Calculated properties

formula & symmetry & system & experiment & functional & volume [Å³ per atom] \\
\hline
KFeCl3 & Pnma & - & volume = 23.70 Å³/atom (diffraction) & r2SCAN+rVV10 & 22.9 \\
KMn$_4$AsSe$_3$ & I4mm & - & - & r2SCAN+rVV10 & 23.3 \\
LaRuIn5 & P4/mmm & - & - & DFT (r2SCAN) & 24.3 \\
LiYW$_2$O$_8$ & C2/c & - & - & hybrid DFT (HSE06) & 15.9 \\
CsHg$_5$Cl$_{11}$ & C2/m & - & volume = 28.81 Å³/atom (diffraction) & r2SCAN+rVV10 & 27.7 \\
K$_2$MnS$_2$ & P4$_2$/mcm & - & K2MnS2 (Ibam): volume = 27.06 Å³/atom (diffraction) & DFT (r2SCAN) & 26.6 \\
CeMgAg & P$\bar{6}$2m & - & - & DFT (PBE) & 25.2 \\
BaZnF$_4$ & Cmc2$_1$ & - & volume = 14.81 Å³/atom (100 K, diffraction) & hybrid DFT (HSE06) & 15.2 \\
LuPtI & R$\bar{3}$m & - & - & r2SCAN+D3 & 27.9 \\
Ba$_3$Ni$_3$O$_8$ & P$\bar{3}$m1 & - & - & r2SCAN+U & 14.7 \\
Na4HgCd2Zn & P-4m2 & no spin & - & DFT (r2SCAN) & 22.7 \\
B3Se2S3I4 & Pm & no spin & - & r2SCAN+rVV10 & 30.2 \\